When CSi3 (P3m1) is calculated with Tersoff (force field), the volume is 14.5 Å^3/atom. We ran GGA-PBEsol on SnPtTe4 (P2/m) (+1.2% uniaxial strain along [010]) and found that its volume is 27.0 Å^3/atom. We ran DFT-LDA on CoAl3 (P4/mmm) (remark: without LO-TO splitting) and found that its highest optical phonon frequency at Γ is 321 cm^-1. When Si2GeN4 (P2_1/m) (shear strain of +2.4% between the [100] and [010] directions) is calculated with GFN1-xTB (tight binding), the average electron effective mass is 0.96 m_e. When SrYCoO4 (Cmcm) (ordering with Amm2 symmetry, 78% of pairs unlike) is calculated with PET-OMat-S (machine-learned potential), the total energy with respect to the I4mm-ordered phase is 34.87 meV/atom. We ran GFN1-xTB (tight binding) on Pt2SSe3 (P21/m) (-0.5% uniaxial strain along [001]) (remark: doubtful: it relaxed to a cell whose proportions differ from the given one's by over 8%) and found that its volume is 19.2 Å^3/atom. When Sr2TiBiSe6 (P4/mmm) is calculated with GGA-PBE, the volume is 29.8 Å^3/atom. We ran PET-MAD-S 1.6 (machine-learned potential) on BaAg2Ga (R-3m) (+1.5% (0001) biaxial strain, out-of-plane dimension fixed) and found that its total energy per atom referenced to zero strain is 5.649 meV/atom and its mean in-plane stress (negative in compression) is 2.179 GPa. We ran GGA-PBEsol on B3AsSb2 (P3m1) and found that its arithmetic mean of the Voigt and Reuss shear moduli is 97.30 GPa, its Hill Young's modulus E_H is 227.3 GPa, its elastic tensor component C11 is 254.9 GPa, its elastic tensor component C12 is 51.61 GPa and its elastic tensor component C13 is 28.73 GPa. We ran GGA-PBEsol on In3AlN3As (P3m1) and found that its volume is 17.0 Å^3/atom. We ran GGA-PBE on Pd2Ni3 (Immm) (ferromagnetic (110) sheets with alternating magnetization) and found that its net spin moment is 0.00 μB/atom. When W3MoO12 (P4) is calculated with GGA-PBE, the unit cell dimension a is 5.291 Å, the D_calc is 6.130 g/cm3, the average nearest-neighbour interatomic distance is 1.823 Å and the maximum distance from W to its first-shell neighbors is 1.910 Å. We ran PET-OMat-S (machine-learned potential) on HfZrS2Se2 (C2) and found that its volume is 34.4 Å^3/atom. When SrZrO2Te (P4/mmm) is calculated with r2SCAN+D3(BJ), the lowest ω_opt(Γ) (< 0 if imaginary) is -171.4 cm^-1. In the lab, CrN (Fm-3m) shows a density of 6.18 g/cm³ (X-ray). When CrN (P-6m2) is calculated with GGA-PBEsol, the D_calc is 7.022 g/cm3, the average nearest-neighbour interatomic distance is 1.997 Å, the unit cell dimension a is 2.649 Å, the cell parameter along the c axis is 2.569 Å and the avg. NN distance at the Cr site (6 neighbors) is 1.997 Å. We ran HSE06@PBE on SnGe5Te6 (Pm) and found that its calculated min. direct gap is 0.440 eV. When Ni2InBi (Pmm2) (under 4 GPa) is calculated with GGA-PBEsol, the volume is 16.7 Å^3/atom. We ran MACE-MPA-0 (machine-learned potential) on ZnCuOS (Pmmm) and found that its volume is 14.5 Å^3/atom. When LaAlGe (P-6m2) is calculated with PBEsol+SOC, the average Fermi velocity is 3.693 10⁵ m/s. Experimentally, ZrSe2 (1T, P-3m1) has a band gap of 1.2 eV. When ZrSe2 (P42/nmc) is calculated with HSE, the calculated bandgap energy is 1.18 eV. We ran r²SCAN on ScNbO4 (Cmmm) (shear strain of +2.25% between the [001] and [100] directions) and found that its average electron effective mass is 0.87 m_e. When BiOI (Pnma) is calculated with r2SCAN+D3(BJ), the average electron effective mass is 0.49 m_e. Experiment gives MgSiO3 (Pnma) a density of 4.11 g/cm³ (orthorhombic perovskite, synthesized at high pressure) and a = 4.93, b = 6.899, c = 4.778 Å (diffraction, on the paper's own axes). We ran GGA-PBE on MgSiO3 (Pnma) and found that its D_calc is 3.968 g/cm3, its average nearest-neighbour interatomic distance is 1.854 Å, its unit cell dimension a is 4.982 Å, its lattice parameter b is 6.982 Å, its cell parameter along the c axis is 4.831 Å and its shortest Mg nearest-neighbor distance is 2.037 Å. We ran rev-vdW-DF2 on a two-dimensional crystal of Ge4SSeTe2 and found that its unit cell dimension a is 4.032 Å, its average nearest-neighbour interatomic distance is 2.578 Å and its thickness between the outermost atoms is 8.398 Å. When L10 NiFe (P4/mmm) is calculated with GGA-PBE, the Drude plasma frequency for light polarized along c is 6.194 eV, the bulk resistivity × MFP, directional mean is 7.205 10⁻¹⁶ Ω m², the (ρλ)_ab is 6.857 10⁻¹⁶ Ω m² and the ρ × λ parallel to the c axis is 8.017 10⁻¹⁶ Ω m². We ran DFT-LDA on Ca2CdZn2O5 (R3m) and found that its hole effective mass (harmonic mean over directions) is 0.904 m_e. When PtNiSi2 (Pmc2_1) ((100) in-plane biaxial strain of +3%) is calculated with GGA-PBE, the unit cell dimension a is 3.343 Å, the lattice parameter b is 6.038 Å, the cell parameter along the c axis is 5.572 Å, the D_calc is 9.152 g/cm3, the average nearest-neighbour interatomic distance is 2.356 Å and the distance from silicon to the closest atom in its first coordination shell is 2.326 Å. We ran revTPSS on Sn2Si5Ge (P3m1) (under uniaxial strain of +1% in the [11-20] direction, other dimensions fixed) and found that its N(E) within ~0.2 eV of E_F is 0.064 states/eV per atom. We ran GGA-PBEsol on RhCd2 (P4/mmm) ((001) in-plane biaxial strain of +1.6%) and found that its calculated bandgap energy is 0.00 eV. We ran PET-MAD-S 1.6 (machine-learned potential) on TiSiC2 (P6_3mc) ((0001) in-plane biaxial strain of -2%) and found that its volume is 11.5 Å^3/atom. We ran r2SCAN+rVV10 on Nd2NiO4 (I4/mmm) (under 9 GPa) (remark: not the ground state) and found that its net spin moment is 1.14 μB/atom. We ran r²SCAN on Sr3ZrHfTiO9 (Amm2) ((100) in-plane biaxial strain of +1.5%) and found that its maximum distance from Ti to its first-shell neighbors is 2.015 Å and its out-of-plane strain ε_⊥ for the (100) orientation is -0.861 %.